{"compound": "MgZn4Fe2O8", "space_group": "R3m", "method": "r2SCAN+U", "theoretical density [g/cc]": 5.00, "energy above the convex hull of competing phases [meV/atom]": 114}
{"compound": "Sc3InN4", "space_group": "Cmmm", "method": "r2SCAN", "net spin moment [μB per atom]": 0.0}
{"compound": "Th2Mn2In(151)", "space_group": "Cmmm, orthorhombic", "method": "r2SCAN", "remark": "perhaps lowered by a distortion", "surface energy σ [J m-2]": 1.2}
{"compound": "Ta4SnAs5", "space_group": "C2/m, monoclinic", "method": "r2SCAN+rVV10", "ΔEf [eV/atom]": -0.5}
{"compound": "LaAg5In2", "space_group": "R-3m, rhombohedral", "method": "r2SCAN", "theoretical density [g/cc]": 8.81, "energy above the convex hull of competing phases [meV/atom]": 67, "atomisation energy per atom [eV/atom]": 3.08, "DOS at the Fermi level [per eV per atom]": 0.52}
{"compound": "LuCuO3", "space_group": "R3c, rhombohedral", "method": "r2SCAN+U", "bulk modulus [GPa]": 137}
{"compound": "ZnCrTiSe3S", "space_group": "P41, tetragonal", "method": "HSE06+D3", "mean atomic volume [A^3/atom]": 20}
{"compound": "CuAl2B2", "space_group": "P4/mbm, tetragonal", "method": "PBEsol", "mean atomic volume [A^3/atom]": 10}
{"compound": "FeGe4As", "space_group": "P3m1, trigonal", "method": "r2SCAN", "maximum local magnetic moment [μ_B]": 3.31, "saturation magnetisation μ_0M_s [T]": 0.00, "Fermi-level spin polarization magnitude [%]": 0.00, "FM stabilisation energy against the most favourable competing order [meV per magnetic atom]": -184}
{"compound": "NiBTe3", "space_group": "P-1, triclinic", "method": "r2SCAN+rVV10", "mean atomic volume [A^3/atom]": 23}
{"compound": "Co3Se4", "space_group": "P2/m", "method": "r2SCAN", "mean atomic volume [A^3/atom]": 17, "experiment": "Co3Se4 (C2/m): volume 16.29 Å³/atom (diffraction)"}
{"compound": "CrRu4Ga2Al", "space_group": "P4/mmm", "system": "(100) surface", "method": "r2SCAN", "surface energy σ [J m-2]": 2.2}
{"compound": "Y3Ni6N", "space_group": "C2/m", "method": "r2SCAN", "ΔEf [eV/atom]": -0.6}
{"compound": "Y2TiN2", "space_group": "P21/m, monoclinic", "method": "r2SCAN", "theoretical density [g/cc]": 5.33, "energy above the convex hull of competing phases [meV/atom]": 93, "atomisation energy per atom [eV/atom]": 6.02, "DOS at the Fermi level [per eV per atom]": 0.38}
{"compound": "YNiRuIrPdZn", "space_group": "P21/c, monoclinic", "method": "r2SCAN", "ΔEf [eV/atom]": -0.5}
{"compound": "V4HO4(PO4)", "space_group": "P4/n", "method": "r2SCAN+U", "calculated band gap Eg [eV]": 1.2}
{"compound": "Cu3AsP", "space_group": "P-3m1", "method": "r2SCAN+rVV10", "mean atomic volume [A^3/atom]": 15}
{"compound": "Y7O7Te2Cl2F", "space_group": "R3m", "method": "r2SCAN+rVV10", "mean atomic volume [A^3/atom]": 18}
{"compound": "MnAlSi", "space_group": "I4mm, tetragonal", "method": "r2SCAN", "ΔEf [eV/atom]": -0.3}
{"compound": "BiTeS4", "space_group": "P-1, triclinic", "method": "r2SCAN+rVV10", "mean atomic volume [A^3/atom]": 29}
{"compound": "Fe9Ti3O16", "space_group": "P1", "method": "r2SCAN+U", "ΔEf [eV/atom]": -2.1}
{"compound": "Co4Sn5", "space_group": "P-1, triclinic", "method": "r2SCAN", "ΔEf [eV/atom]": 0.1}
{"compound": "Mo4Ir5Ge", "space_group": "P21, monoclinic", "method": "r2SCAN", "ΔEf [eV/atom]": -0.3}
{"compound": "Ti21W28C34", "space_group": "R3, rhombohedral", "method": "r2SCAN", "net spin moment [μB per atom]": 0.0}
{"compound": "Al3SbAs2", "space_group": "Imm2, orthorhombic", "method": "r2SCAN+rVV10", "theoretical density [g/cc]": 3.95, "energy above the convex hull of competing phases [meV/atom]": 22, "atomisation energy per atom [eV/atom]": 3.82}
{"compound": "CuBeO2", "space_group": "P42/mmc, tetragonal", "method": "r2SCAN+U+rVV10", "theoretical density [g/cc]": 5.02, "energy above the convex hull of competing phases [meV/atom]": 30}
{"compound": "TiTaNb2C4", "space_group": "R-3m", "method": "r2SCAN", "theoretical density [g/cc]": 8.77, "energy above the convex hull of competing phases [meV/atom]": 24, "atomisation energy per atom [eV/atom]": 7.75, "DOS at the Fermi level [per eV per atom]": 0.34}
{"compound": "AlIrO3", "space_group": "R3m, rhombohedral", "method": "r2SCAN", "mean atomic volume [A^3/atom]": 10}
{"compound": "ZnPdScF7", "space_group": "P21/c, monoclinic", "method": "r2SCAN", "maximum local magnetic moment [μ_B]": 1.38, "saturation magnetisation μ_0M_s [T]": 0.00, "FM stabilisation energy against the most favourable competing order [meV per magnetic atom]": -72.9}
{"compound": "Nb2W3Mo4", "space_group": "P-3m1, trigonal", "method": "r2SCAN", "shear modulus [GPa]": 121, "Young's modulus E [GPa]": 315}
{"compound": "AlZrBO5", "space_group": "C2/c", "method": "r2SCAN", "net spin moment [μB per atom]": 0.0}
{"compound": "MoF6", "space_group": "Pnma, orthorhombic", "method": "r2SCAN+U+rVV10", "mean atomic volume [A^3/atom]": 13, "experiment": "volume 14.84 Å³/atom (diffraction)"}